{"compound": "TaS", "space_group": "I41md", "method": "DFT-PBEsol", "bulk resistivity at room temperature [uOhm cm]": 33.8}
{"compound": "CsSr2O6I", "space_group": "#146", "method": "DFT-HSE06", "theoretical energy band gap [eV]": 4.23}
{"compound": "Cu2Al7", "space_group": "P-31m", "method": "PET-OMat-S (machine-learned potential)", "G_Hill [GPa]": 35.75, "VRH-averaged elastic modulus E [GPa]": 95.42, "C11 [GPa]": 136.0, "C12 [GPa]": 60.88, "C13 [GPa]": 84.70, "C33 [GPa]": 137.9}
{"compound": "Cs2K2BeBi2", "space_group": "#166", "method": "r2SCAN+D3(BJ)", "theoretical min. direct gap [eV]": 0.961}
{"compound": "BaSrCdCl6", "space_group": "#44", "method": "DFT-HSE06", "theoretical min. direct gap [eV]": 4.337, "hole eff. mass (directional harmonic avg.) [m₀]": 1.464}
{"compound": "In7AsSb6", "space_group": "#160", "method": "DFT-r2SCAN", "remark": "without LO-TO splitting", "highest-frequency Γ mode without LO–TO splitting [cm⁻¹]": 207}
{"compound": "Cd4SSe2Te", "space_group": "#25", "method": "DFT-PBEsol", "isotropic aggregate VS [km s⁻¹]": 1.656, "Debye temperature derived from elastic moduli [K]": 181.6}
{"compound": "ordered GaP0.8Sb0.2", "space_group": "#160", "system": "under 4.5 GPa", "method": "DFT-r2SCAN", "relative volume change [%]": -5.038}
{"compound": "CuAu-ordered copper indium sulfide", "system": "(100)-plane biaxial strain: +1%", "measured": "unstrained CuInS2 (chalcopyrite, I-42d): band gap = 1.55 eV (single crystal, 4.2 K, photoluminescence)", "method": "TPSSh", "theoretical min. direct gap [eV]": 0.731, "E(ε) − E(0) [meV per atom]": 1.084, "avg. in-plane stress (+ = tension) [GPa]": 1.201}
{"compound": "Al2PSbO8", "space_group": "#65", "method": "DFT-PBEsol", "remark": "without LO-TO splitting", "highest-frequency Γ mode without LO–TO splitting [cm⁻¹]": 866}
{"compound": "LuCuO2", "space_group": "P63/mmc", "system": "-1.5% biaxial strain in the (10-10) plane, other dimensions held", "method": "MS0", "E(ε) − E(0) [meV per atom]": 10.53, "avg. in-plane stress (+ = tension) [GPa]": -5.663}
{"compound": "Ti5NbRh2", "space_group": "#115", "method": "DFT-HSE06", "theoretical energy band gap [eV]": 0.00}